Computed values

Nb4MoWC2N4 (space group Cm) by r2SCAN meta-GGA -> theoretical energy gap 0.00 eV
Ba5N2S2 (space group C2/m) by r2SCAN meta-GGA -> theoretical energy gap 0.92 eV
TiAgCu2 (space group I4/mmm), on the lattice of TiRhCu2 by SCAN -> theoretical energy gap 0.00 eV
LiO (lithium peroxide) (space group P-62m), +3% uniaxial strain along [1-100], other dimensions held by PBEsol0 -> theoretical energy gap 4.80 eV; vs experiment: unstrained LiO (P63/mmc): optical gap 3.0 eV (powder, 295 K, UV/Vis diffuse reflectance)
Ca6SnPbNF (space group F-43m) by r2SCAN meta-GGA -> theoretical energy gap 0.40 eV
NaCd2InSe3S (space group Cm) by HSE06 hybrid DFT -> theoretical energy gap 2.02 eV
Ag2SbOF5 (space group Imm2) by r2SCAN+D3(BJ) -> theoretical energy gap 1.75 eV
Al2Ga2P3As (space group P3m1) by HSE06 hybrid DFT -> theoretical energy gap 2.18 eV
Ag4Br3I (space group I-42m) by TASK -> theoretical energy gap 2.76 eV; vs experiment: AgBr0.75I0.25 (alloy, Fm-3m): band gap 2.45 eV (4.2 K, analysis of the indirect optical absorption edge)
Cr3Si-type Nb3Si by rev-vdW-DF2 -> theoretical energy gap 0.00 eV; vs experiment: band gap 0 eV (A15, a metal, no gap)
Ta2W3C5 (space group Amm2) by AM05 -> theoretical energy gap 0.00 eV
SrCaCdAsP (space group Cmc2_1) by HSE06 hybrid DFT -> theoretical energy gap 1.56 eV